CrNiAs (P-62m) was studied in DFT (PBE), where its magnetic moment per atom equals 0.99 μB per atom. Experiment gives it a saturation moment per atom of 0.3713 μB (powder, 4.2 K, SQUID magnetometry).
aluminium orthovanadate (AlVO4) (F-43m) was studied in r2SCAN meta-GGA, where its magnetic moment per atom equals 0.00 μB per atom.
AgCdAs (Pnma) was studied in r2SCAN meta-GGA, where its magnetic moment per atom equals 0.00 μB per atom.
Within r2SCAN meta-GGA, SrPt3Cu2 (Cmmm) is found to have a magnetic moment per atom of 0.00 μB per atom.
Within r2SCANh, K2LiLuP2 (Ibam) is found to have a magnetic moment per atom of 0.00 μB per atom.
Within r2SCAN+U, Ca3Fe5O11 (Pm) (remark: the magnetic order is undecided) is found to have a magnetic moment per atom of 0.21 μB per atom.
LiGeN2 (Pna21) was studied in r2SCAN meta-GGA, where its magnetic moment per atom equals 0.25 μB per atom.
K2LiScP2 (Pccm) was studied in HSEsol, where its magnetic moment per atom equals 0.00 μB per atom.
FeSeI (P21/c) was studied in r2SCAN+rVV10, where its magnetic moment per atom equals 0.00 μB per atom.
Within DFT-LDA, simple cubic elemental phosphorus is found to have a magnetic moment per atom of 0.00 μB per atom.
Er4Rh7Sn6 (Im-3m) was studied in DFT (PBE) (remark: 4f moments left out), where its magnetic moment per atom equals 0.00 μB per atom.
Within DFT (PBE), hcp rhenium (P63/mmc) is found to have a magnetic moment per atom of 0.00 μB per atom.
CoNiAlSi (P21) was studied in r2SCAN meta-GGA, where its magnetic moment per atom equals 0.00 μB per atom.
Within DFT (PBE), V3B2O8 (R3m) is found to have a magnetic moment per atom of 0.00 μB per atom.
Within DFT (PBE), Ca2Au2Pb (P4/mbm) is found to have a magnetic moment per atom of 0.00 μB per atom.
olivine FePO4 (Pnma) was studied in r2SCAN+U, where its magnetic moment per atom equals 0.00 μB per atom.
Ca2CdAs2 (Cmc21) was studied in DFT (PBE), where its magnetic moment per atom equals 0.00 μB per atom.
B3O4Cl (C2) was studied in r2SCAN+rVV10, where its magnetic moment per atom equals 0.00 μB per atom.
Within r2SCANh, Ca2YNbO6 (R3) is found to have a magnetic moment per atom of 0.00 μB per atom.
Within r2SCAN+U, Ni3Pt5O12 (Immm) is found to have a magnetic moment per atom of 0.00 μB per atom.
PrAcI6 (P-6) was studied in r2SCAN+rVV10 (remark: 4f moments left out), where its magnetic moment per atom equals 0.00 μB per atom.
Within r2SCAN+rVV10, CaBi2Cl2 (R-3m) is found to have a magnetic moment per atom of 0.00 μB per atom.
TiVF6 (Fm-3m) was studied in DFT (PBE), where its magnetic moment per atom equals 0.00 μB per atom.
NaLiTiO3 (C2/m) was studied in HSE06 hybrid DFT, where its magnetic moment per atom equals 0.00 μB per atom.
Li2Sr2Te3 (R-3m) was studied in DFT (PBE), where its magnetic moment per atom equals 0.00 μB per atom.
Mn3Zn2Al (P-3m1) was studied in r2SCAN meta-GGA, where its magnetic moment per atom equals 0.54 μB per atom.
SnMoN2S (P3m1) was studied in r2SCAN meta-GGA, where its magnetic moment per atom equals 0.00 μB per atom.
Within r2SCAN+rVV10, europium(II) orthosilicate (Eu2SiO4) (C2221) is found to have a magnetic moment per atom of 2.00 μB per atom. When Eu2SiO4 (orthorhombic, Pnma) is measured, the saturation moment per atom is 1.86 μB (single crystal, 0 K).
Within HSE06+D3, FeCl3 (Imm2) is found to have a magnetic moment per atom of 0.00 μB per atom.
Within r2SCAN+rVV10, Rb2AgGaI6 (P21/c) is found to have a magnetic moment per atom of 0.00 μB per atom.
Ac4Cu3IrO12 (C2/m) was studied in r2SCAN meta-GGA, where its magnetic moment per atom equals 0.00 μB per atom.
Within r2SCAN+rVV10, Eu2PCl (R-3m) is found to have a magnetic moment per atom of 3.50 μB per atom.